First-principles data

crystal; space group; system; functional; result; expt.
VPd2; Immm, orthorhombic; -; PBEsol; volume 13.8 Å³ per atom; volume = 14.18 Å³/atom (diffraction)
UAsSe; P4/nmm, tetragonal; -; LDA; calculated band gap 0.00 eV; band gap = 0 eV (PbFCl type, metallic, no gap)
Ti2Al2N; R-3m, rhombohedral; -; PBEsol; density of states within about 0.4 eV of the Fermi level 0.544 states/eV per atom; -
CaLaCu2Ge4; Amm2, orthorhombic; -; HISS; density of states within about 0.4 eV of the Fermi level 0.224 states/eV per atom; -
PtPdGe; P4/nmm, tetragonal; -; SCAN; density of states within about 0.4 eV of the Fermi level 0.185 states/eV per atom; -
SnPbTe2; P-6m2; 4 + 4 superlattice; PBEsol; density of states within about 0.4 eV of the Fermi level 0.185 states/eV per atom; -
La2Pd2Cu; Cmmm, orthorhombic; -; r²SCAN; "density 7.909 g/cm³; mean distance to the nearest neighbour 2.773 Å; lattice constant a 4.159 Å; lattice constant b 14.35 Å; lattice constant c 3.899 Å; mean distance from Cu to its 2 nearest neighbours 2.642 Å"; -
HfVS4; P-3m1, trigonal; -; rVV10; magnetic moment 0.17 μB per atom; -
Pd4Au; Immm, orthorhombic; -; MACE-MPA-0 (machine-learned potential); volume 16.0 Å³ per atom; -
MgCo2Zn3Si2; P3m1, trigonal; -; AM05; density of states within about 0.4 eV of the Fermi level 0.306 states/eV per atom; -
InAlSe3; R3m, rhombohedral; -; r²SCAN; electron effective mass 0.17 electron masses; -
Ca4Co3Ir3Pb2; R-3m; 2 + 2 superlattice; PBEsol; magnetic moment 0.27 μB per atom; -
MnFe3Co3Pt; Pmm2, orthorhombic; (1,1) superlattice; MACE-MPA-0 (machine-learned potential); "shear modulus (Hill average) 56.62 GPa; Young's modulus (Hill average) 153.2 GPa; highest zone-centre vibration of the computed cell 264.6 cm⁻¹; Poisson's ratio (Hill average) 0.353; longitudinal speed of sound in a polycrystal 4.988 km/s; transverse speed of sound in a polycrystal 2.375 km/s"; -
La2Se3; P21/m; -; PBEsol; volume 29.3 Å³ per atom; -
TiFe2Al; P4/mmm; -; LDA; magnetic moment 0.00 μB per atom; TiFe2Al (phase not stated): saturation moment per atom = 0.0275 μB (4.2 K)
Ir3PtNi2; P3m1, trigonal; -; PBEsol; "lattice constant a 2.688 Å; lattice constant c 12.72 Å; density 18.54 g/cm³; mean distance to the nearest neighbour 2.566 Å; mean distance from Ni to its 12 nearest neighbours 2.597 Å"; -